DFT results

magnesium nickel manganese fluoride MgNiMnF6 (Pna21) / r2SCAN+U / volume 12 Å³/atom
silver selenide AgSe (F-43m), wavelength: 633, thickness: 10 / DFT-r2SCAN / least plasma energy over polarisations 5.15 eV / ratio of the second-greatest to the greatest of the three principal plasma energies 1 / width of the clear window above the lowest plasmon 0.96 eV / reflectance at 633 nm 81 % / plasmonic quality −ε1/ε2 at 633 nm 3.47 / lightness L* 88
Mn3FeAs2 (P4mm) / DFT-r2SCAN / density 6.73 g/cm³ / cohesive energy 3.56 eV/atom / states at Fermi level 0.499 per eV per atom
CuAlSi2As4 (Pc) / DFT-HSE06 / calculated least direct gap 1.43 eV
ZnBe31O32 (P3m1) / DFT-r2SCAN / bulk modulus 221 GPa
MgSb2I2 (P-3m1) / DFT-HSE06 / calculated band gap 1.7 eV
calcium silicon nitride (P212121), N-site vacancy / r2SCAN, against HSE06's band edges / defect's donor level, below the conduction-band bottom 1.93 eV / defect's acceptor level, above the valence-band top 3.74 eV / defect's deepest level, from the nearer band edge 1.93 eV
V2Co3Sn2 intermetallic (R3m) / DFT-r2SCAN (remark: the magnetic order is undecided) / largest atomic moment 1.46 μB / magnetisation 0.34 T / size of the spin polarisation at Fermi level 100 % / lead of parallel spins over the best other order 3 meV per magnetic atom
zinc-blende aluminium arsenide (F-43m) / r2SCAN, at 300 K with vibrations / volume at 300 K with vibrations by r2SCAN 23.03 Å³ per atom [observed: volume = 22.67 Å³/atom (diffraction)]
AlZr4S8 (F-43m) / r2SCAN+rVV10 / shear modulus 29 GPa / Young's modulus 76 GPa
AuBSe2 (I-42d) / r2SCAN+rVV10 / density 8.10 g/cm³ / energy above competing phases 209 meV/atom / cohesive energy 3.83 eV/atom
bismuth cobalt oxide Bi2Co3O9 (I23), double counting: following, kelvin: 600 / r2SCAN+DMFT at 600 K / magnetic ions' share of the states at the poorer edge of the gap by DMFT, taken as 0 if there is no gap or a wide band sets it 0.00 %
scandium selenide Sc3Se4 (C2/m) / DFT-r2SCAN / magnetic moment 0.0 μB/atom
ZnGa2ON2 (P3m1) / r2SCAN+rVV10 / shear modulus 80 GPa / Young's modulus 210 GPa
zinc chromium nitride Zn3CrN4 (Pmn21) / DFT-r2SCAN / magnetic moment 0.0 μB/atom
Li2TiWO6 (R3) / r2SCANh / volume 10 Å³/atom
monoclinic aluminium niobate (C2/m) / DFT-r2SCAN / share of the positive part of the expansion at 300 K that modes with a negative Grüneisen parameter cancel, by r2SCAN 13 % / mean linear thermal expansion at 300 K in the full quasi-harmonic approximation by r2SCAN 3.5 10⁻⁶/K
lithium boride Li2B (Cmcm) / DFT-r2SCAN / ratio of the second-greatest to the greatest of the three principal plasma energies 0.62 / share of sunlight that a flat surface absorbs 47 % / transmittance of daylight through a film 10 nm thick 41 % / plasmonic quality −ε1/ε2 at 633 nm 0.21 / reflectance at 633 nm 48 % / contrast of the reflectance between polarisations at 633 nm 39 points
Ca2In intermetallic (Pnma) / DFT-r2SCAN / magnetic moment 0.0 μB/atom
barium acetylide (Cmce) / DFT-r2SCAN / magnetic moment 0.0 μB/atom
BeGe4O9 (Pm), temperature: 300 / DFT-HSE06 / lattice thermal conductivity along c at 300 K by the Boltzmann equation in HSE06 23.41 W/(m K)
Ag2MgSiTe4 (I-42m) / DFT-HSE06 / calculated least direct gap 1.43 eV
iron ruthenium oxide Fe3RuO6 (R3) / r2SCAN+U (remark: the magnetic order is undecided) / magnetic moment 0.6 μB/atom
scandium monophosphide (F-43m) / r2SCANh / calculated least direct gap 2.48 eV / density 2.43 g/cm³ [observed: ScP (Fm-3m): band gap = 1.1 eV (p to d gap); ScP (NaCl type, Fm-3m): density = 3.365 g/cm³ (powder, x-ray density)]